[PET-OMat-S+D3(BJ) (machine-learned potential)] GaSbSSe3 [#1]: bulk modulus = 21 GPa
[DFT-PBEsol] Ga2ZrHf5N2 [#38] (remark: without LO-TO splitting): highest-frequency Γ mode without LO–TO splitting = 557 cm^-1
[DFT-PBEsol] 3R-copper indium oxide: density = 6.439 g/cm3, nearest-neighbor distance averaged over all atoms = 1.912 Å, lattice constant a = 3.299 Å, unit-cell edge length c = 17.27 Å, average In-site bond length (6 nearest neighbors) = 2.177 Å; vs observed: a = 3.29, c = 17.39 Å (3-layer polytype, powder)
[PET-OMAD-S (machine-learned potential)] stannite-type HgCu2GeTe4: bulk modulus = 51 GPa
[hybrid DFT (HSE06)] CdAgPdBa [#160], fixed BaPdAgIn cell: near-Fermi-level density of states (DOS, window half-width ≈ 0.2 eV) = 0.409 states/eV per atom, average band velocity magnitude at EF = 6.439 10⁵ m/s
[MACE-MPA-0 (machine-learned potential)] Ag2MgSiTe4 [#121], (100) biaxial strain, ε = -2%: energy relative to the unstrained structure = 2.876 meV atom⁻¹, direction-averaged in-plane stress σip (positive for tension) = -0.717 GPa
[DFT-PBEsol] MgCs2IBr3 [#71]: mean atomic volume = 39 A^3/atom
[DFT-PBEsol] wurtzite boron phosphide: calculated VBM–CBM gap = 0.8 eV; vs observed: BP (F-43m): band gap 2.1 eV
[DFT-PBEsol] CaSr2O2ClBr [#107] (remark: doubtful): hole effective mass (harmonic mean over directions) = 0.964 m0
[DFT (LDA)] AuCa2O2Br [#166]: calculated minimum direct energy gap = 2.889 eV
[vdW-DF-C09] In5CoLa [#123]: near-Fermi-level density of states (DOS, window half-width ≈ 0.2 eV) = 0.404 states/eV per atom
[DFT (r2SCAN)] ZnCaOTe [#186]: Tr(κL)/3 at room temperature = 4.263 W m-1 K-1, basal-plane (⊥ c) lattice thermal conductivity at room temperature = 5.018 W m-1 K-1, lattice thermal conductivity κL along c at room temperature = 2.753 W m-1 K-1, κl,avg (300 K, no isotope scattering) = 4.343 W m-1 K-1
[DFT-PBEsol] MgPt2La2 [#71] (remark: without LO-TO splitting): highest-frequency Γ mode without LO–TO splitting = 272 cm^-1
[SCAN] chalcopyrite magnesium silicon arsenide, under +1.8% shear between [001] and [100]: energy relative to the unstrained structure = 1.123 meV atom⁻¹, shear stress σs = 0.858 GPa
[hybrid DFT (HSE06)] In2Ba3As3P [#5], external pressure of 4 GPa: calculated minimum direct energy gap = 1.542 eV
[hybrid DFT (HSE06)] rutile tin dioxide, -1% [001] uniaxial strain: calculated VBM–CBM gap = 3.0 eV; vs observed: unstrained SnO2 (P42/mnm): optical gap 3.63 eV (powder, diffuse reflectance)
[SOGGA] Cu2NiCa [#160]: near-Fermi-level density of states (DOS, window half-width ≈ 0.2 eV) = 0.449 states/eV per atom, average band velocity magnitude at EF = 5.567 10⁵ m/s
[DFT-PBEsol] TiHfGe4 [#38], (001) biaxial strain, ε = -2.4%: lowest Γ-point phonon frequency excluding acoustic modes (imaginary reported as negative) = 96.92 cm^-1
[PBE0] CuSi2P3 [Imm2], at 3 GPa: calculated minimum direct energy gap = 0.957 eV
[DFT (r2SCAN)] Pt8WMo [#83]: mean atomic volume = 15 A^3/atom
[PBEsol+SOC] CdMgRb2As2 [#115] (remark: doubtful: the gap is so narrow that the bands may be inverted): hole effective mass (harmonic mean over directions) = 0.439 m0
[r2SCAN+D3(BJ)+SOC] NbTiN2 [Pmc21]: ΔEf = -1.5 eV atom⁻¹
[mTASK] LiCsSe [#129]: electron effective mass = 0.60 m0
[PET-OMat-S (machine-learned potential)] manganese diantimonide [#58]: ΔEf = 0.0 eV atom⁻¹